First-principles data

Calculations on MnCoIrSi (space group P4/nmm) with DFT-r2SCAN yield a D_calc of 11.38 g/cc, an E_hull (compound itself excluded from the hull) of -13 meV atom⁻¹, a cohesive energy of the solid of 5.50 eV/atom and a total density of states (TDOS) at E_F of 0.17 per eV per atom.
With DFT-PBE, we obtain for Zr2V3Mn (space group R-3m) a net magnetic moment μ of 0.0 μ_B/atom.
With r²SCANh, we obtain for Lu3CuSiS7 (space group R3) a computed smallest direct gap of 2.66 eV, a D_calc of 5.19 g/cc and an E_hull (compound itself excluded from the hull) of 96 meV atom⁻¹.
With r²SCAN+rVV10, we obtain for plumboselite (Pb3O2(SeO3)) (space group Cmc2_1) a mean atomic volume of 19 A^3/atom. Measurements on it find a volume of 18.11 Å³/atom (diffraction).
With r²SCAN+rVV10, we obtain for CsMnO2 (space group Cmcm) a shear modulus G of 14 GPa and an elastic modulus (E) of 36 GPa.
Calculations on Mg4Co2GeO8 (space group I4/mmm) (transition: Néel) with r²SCAN+U fit to orders yield a MFA antiferromagnetic transition temperature T_N by energy-mapping analysis of 299 K, a paramagnetic Curie temperature θ_p by total-energy mapping of magnetic orders of -352 K, a width of the magnon spectrum from mapping the energies of magnetic orders onto a spin model of 53 meV and a spin-wave velocity v_sw from exchange constants fitted to different magnetic orders of 19.3 km s⁻¹.
With DFT-r2SCAN, we obtain for Ti2Fe2GeSi (space group Pmc2_1) a D_calc of 6.16 g/cc, an E_hull (compound itself excluded from the hull) of 8 meV atom⁻¹, a cohesive energy of the solid of 5.12 eV/atom and a total density of states (TDOS) at E_F of 0.25 per eV per atom.
With DFT-r2SCAN, we obtain for AlPO4 (space group Cmcm) a r2SCAN high-frequency relative permittivity of 2.81. When AlPO4 (P3221) is measured, the electronic permittivity is 2.32 (in the basal plane, optical value quoted from Weber's handbook).